Computed values

Calculations on hexagonal AuPt2CoGe2 (space group P-6m2, hexagonal) with r2SCAN meta-GGA yield a lowest optical phonon at the zone centre (negative if imaginary) of -116.7 cm⁻¹.
With DFT (PBEsol), we obtain for trigonal Rb2CuCrCl6 (space group P-3m1, trigonal) (120° spin-spiral state) a mean distance to the nearest neighbour of 2.580 Å.
With r²SCAN+rVV10, we obtain for monoclinic FeNb2S6 (space group Cm, monoclinic) (remark: doubtful) a hole mass (harmonic mean over directions) of 2.553 m_e.
Calculations on rhombohedral SrBi2TiO6 (space group R3, rhombohedral) with LDA+U yield a mean electron effective mass of 0.83 electron masses.
With MACE-MPA-0 (machine-learned potential), we obtain for tetragonal ScTa2Ga4 (space group I4/mmm, tetragonal) a formation energy of -0.4 eV per atom.
With DFT (PBEsol), we obtain for tetragonal Ti5SnSi2 (space group I4/mcm, tetragonal) a density of states within about 0.4 eV of the Fermi level of 1.120 states/eV per atom.
Calculations on orthorhombic MoPtGa (space group Cmmm, orthorhombic) (uniaxially strained by +2% along [100]) with DFT (PBEsol) yield a density of states within about 0.2 eV of the Fermi level of 0.654 states/eV per atom, an energy relative to the unstrained cell of 1.531 meV/atom and a uniaxial stress, positive in tension of 1.097 GPa.
With DFT (PBEsol), we obtain for trigonal Sn6Se5Te (space group P-3m1, trigonal) a formation energy of -0.4 eV per atom.
Calculations on ilmenite-type calcium stannate with DFT-LDA yield a theoretical band gap of 3.0 eV. As measured, CaSnO3 (R-3) has a band gap of 4.4 eV (powder, optical absorption).
With DD-RSH-CAM, we obtain for trigonal RhTeBr (space group P3m1, trigonal) a theoretical smallest direct gap of 2.159 eV.
Calculations on In2Al2NAs3 (space group Pmm2) (-1% uniaxial strain along [001]) with r2SCAN meta-GGA yield a density of states within about 0.2 eV of the Fermi level of 0.021 states/eV per atom, an energy relative to the unstrained cell of 0.443 meV/atom and a uniaxial stress, positive in tension of -0.615 GPa.
Calculations on dimorphite (As4S3) (space group Pnma) with HSE06+D3 (remark: doubtful: the cell may not be fully relaxed) yield a theoretical smallest direct gap of 2.966 eV.
With BLYP, we obtain for cubic magnesium iron hydride (space group Fm-3m, cubic) a theoretical smallest direct gap of 1.966 eV.
With r2SCAN meta-GGA, we obtain for rhombohedral ordered ScP0.8Sb0.2 (space group R-3m, rhombohedral) a volume of 20 Å³ per atom.
With SevenNet-0 (machine-learned potential), we obtain for tetragonal Ta8Pt (space group I4/mmm, tetragonal) a volume of 18 Å³ per atom.
Calculations on cubic Sr6TaS8 (space group Fm-3m, cubic) with SevenNet-0 (machine-learned potential) yield a longitudinal speed of sound in a polycrystal of 4.502 km/s, a transverse speed of sound in a polycrystal of 2.456 km/s and an elastic Debye temperature of 268.0 K.